Calculated properties

| Crystal | Space group | System | Functional | Remark | Result | expt. |
|---|---|---|---|---|---|---|
| L10 CoNi | - | at 15 GPa | vdW-DF-cx | - | magnetization M 1.11 μB/atom | CoNi (alloy, Fm-3m) at ambient pressure: saturation moment per atom 1.235 μB (magnetic induction) |
| HfN | P63/mmc | - | RPBE | doubtful | average Fermi velocity 4.950 10⁵ m/s | - |
| wurtzite lithium bromide | - | - | HSE06@PBE | - | calculated smallest valence-to-conduction band gap at the same k-point 6.071 eV | LiBr (NaCl structure, Fm-3m): band gap 7.6 eV |
| orthorhombic intermetallic IrCo2 | Immm | ε_biax = +4.5% in the (010) plane | rSCAN | - | average DOS within approximately ±0.4 eV of the Fermi level 1.117 states/eV per atom; max. atomic spin moment m_s 2.081 μ_B | - |
| rhombohedral Li6SbBi | R-3m | - | PET-OMAD-S+D3(BJ) (machine-learned potential) | without LO-TO splitting | maximum zone-center phonon frequency (no LO-TO splitting) 431 cm^-1 | - |
| trigonal Zn3Se2Te | P-3m1 | - | PBEsol | - | lowest optical phonon frequency at Γ (imaginary shown as negative) 36.54 cm^-1 | - |
| orthorhombic VZr3N4 (vanadium zirconium nitride) | Cmmm | - | PBE | - | average DOS within approximately ±0.2 eV of the Fermi level 0.387 states/eV per atom; DOS spin polarization near E_F 11.15 %; max. atomic spin moment m_s 1.523 μ_B | - |
| monoclinic Sc4AlInN6 (scandium aluminum indium nitride) | Pm | - | LDA | - | hole effective mass (harmonic mean over directions) 0.618 mₑ | - |